AuAlS2 (gold aluminum sulfide) (C2/c), (001) plane strained biaxially by -0.75%; PET-OMat-S (machine-learned potential); V/N 19.3 Å3/atom
ReSSe (P3m1); rVV10; average DOS within approximately ±0.4 eV of the Fermi level 0.937 states/eV per atom; Hill shear modulus 15.58 GPa; Young's modulus (Voigt–Reuss–Hill average) 41.02 GPa; elastic stiffness constant C11 58.31 GPa; elastic stiffness constant C12 16.15 GPa; elastic stiffness constant C13 32.40 GPa
Mn3CdN (manganese cadmium nitride) (Pm-3m); LDA (remark: not the ground state); average DOS within approximately ±0.2 eV of the Fermi level 0.968 states/eV per atom; spin polarization P close to the Fermi level -13.05 %; largest on-site spin moment 1.222 μB
GaAlN2 (gallium aluminum nitride) (Pmn21), (001) plane strained biaxially by -3%; r2SCAN; theoretical lowest direct bandgap 3.542 eV
intermetallic Hf3TaRh2 (P4/mmm); PET-MAD-S 1.6 (machine-learned potential); enthalpy of formation -0.59 eV atom⁻¹
ZnCd3S3Te (P3m1), (0001) plane strained biaxially by +3%; LDA; V/N 25.9 Å3/atom
SrCa5S6 (strontium calcium sulfide) (C2/m); PBEsol (remark: without LO-TO splitting); highest optical phonon frequency at Γ 267 1/cm
3R-GaSe, uniaxial strain ∥ [11-20]: +1.6%; PET-MAD-S 1.6+D3(BJ) (machine-learned potential); V/N 24.6 Å3/atom [expt.: unstrained GaSe (P63/mmc): volume = 24.24 Å³/atom (diffraction)]
ZrTiTe4 (C2/m); LDA (VWN); average DOS within approximately ±0.2 eV of the Fermi level 0.413 states/eV per atom
Cs3KAu4 (Pm-3m); PET-MAD-S 1.6 (machine-learned potential) (remark: without LO-TO splitting); highest optical phonon frequency at Γ 72 1/cm
Ge3SeTe2 (P3m1); PBEsol; elastic stiffness constant C33 57.03 GPa; elastic stiffness constant C44 39.36 GPa; isotropic Poisson ratio (VRH) 0.216; aggregate compressional wave velocity V_P 3.800 km s⁻¹; polycrystalline transverse sound velocity 2.287 km s⁻¹; Debye temperature Θ_D from the average sound velocity 258.6 K
In2Al5P4As3 (R3m); r2SCAN; enthalpy of formation -0.57 eV atom⁻¹
intermetallic ScCu4Cd (F-43m), (110) plane strained biaxially by +2.4%; HSE06; V/N 15.2 Å3/atom
AgAlTe2 (silver aluminum telluride) (Pmn21), +1.6% biaxial strain parallel to (100), zero out-of-plane strain; PBEsol; average DOS within approximately ±0.2 eV of the Fermi level 0.028 states/eV per atom; E(ε) − E(0) 4.819 meV/atom; mean in-plane stress (negative in compression) 1.548 GPa
SiGe3 (I-42d); v2-sregTM; theoretical lowest direct bandgap 0.759 eV
2H-WS2 (P63/mmc), +1% biaxial strain in the (0001) plane; r2SCAN+D3(BJ) (remark: without LO-TO splitting); highest optical phonon frequency at Γ 438 1/cm [expt.: WS2 (P63/mmc): highest zone-centre phonon = 438 cm⁻¹ (at 300 K, by infrared reflectance, on a pressed pellet)]
Co2RuFeZr2Sc2 (I4mm), (001) plane strained biaxially by +2.4%; PET-OMat-S (machine-learned potential); lowest optical phonon frequency at Γ (imaginary shown as negative) 104.1 1/cm
LiNbOsSi (F-43m); HSE06; theoretical band gap 0.75 eV
intermetallic MgZn5 (P-6m2); HSE06; average DOS within approximately ±0.2 eV of the Fermi level 0.217 states/eV per atom
intermetallic Pt2NiGa (P4/mmm); HSE12s (remark: doubtful: the run may have ended in a false, metastable or unconverged electronic or spin state); net magnetization 0.43 μB/atom
Ag2InSnSb2 (silver indium tin antimonide) (R3m); PBEsol; lowest optical phonon frequency at Γ (imaginary shown as negative) 35.07 1/cm
HfSnPt2Se8 (P2/m), -1.2% uniaxial strain along [100]; HSE06+D3(BJ); theoretical lowest direct bandgap 0.973 eV; E(ε) − E(0) 1.014 meV/atom; uniaxial stress σ (positive in tension) -1.241 GPa
RuPtO4 (Cmmm); r2SCAN+SOC; V/N 10.7 Å3/atom
BaMoO4 (barium molybdenum oxide) (P21/m); LDA; V/N 15.8 Å3/atom [expt.: BaMoO4 (I41/a): volume = 16.67 Å³/atom (298 K, diffraction)]
intermetallic HfAu4 (I4/m), uniaxial strain ∥ [001]: -0.5%; r2SCAN; unit cell dimension a 6.671 Å; unit cell dimension c 4.004 Å; calculated density 18.01 g cm⁻³; average nearest-neighbor distance 2.850 Å; d_min(Hf–first shell) 2.894 Å; longest Hf bond length in the first coordination shell 2.964 Å
D022 TaPt3 (I4/mmm); r2SCAN+rVV10; V/N 15.4 Å3/atom [expt.: TaPt3 (Pmmn): volume = 15.39 Å³/atom (diffraction)]
ScCoIr2B2 (scandium cobalt iridium boride) (Cccm), (010) plane strained biaxially by -1%; r2SCAN; average DOS within approximately ±0.4 eV of the Fermi level 0.394 states/eV per atom; E(ε) − E(0) 3.488 meV/atom; mean in-plane stress (negative in compression) -4.771 GPa
intermetallic Ba2AlAu (Amm2); HSE06; V/N 36.2 Å3/atom
intermetallic LiZrPtGa (F-43m), (001) plane strained biaxially by +3%; HSE06; theoretical lowest direct bandgap 2.154 eV
löllingite-type RuAs2; PBE0 (remark: doubtful: the k-points may have missed a band edge, or a crossing of bands); theoretical band gap 1.76 eV [expt.: optical gap = 0.8 eV (powder, 295 K, approximate, diffuse reflectance)]
intermetallic MgLaAl2 (P4/mmm); HSE06; lowest optical phonon frequency at Γ (imaginary shown as negative) 92.08 1/cm
RuRh2Pt (I-4m2); PBEsol; bulk modulus B 309 GPa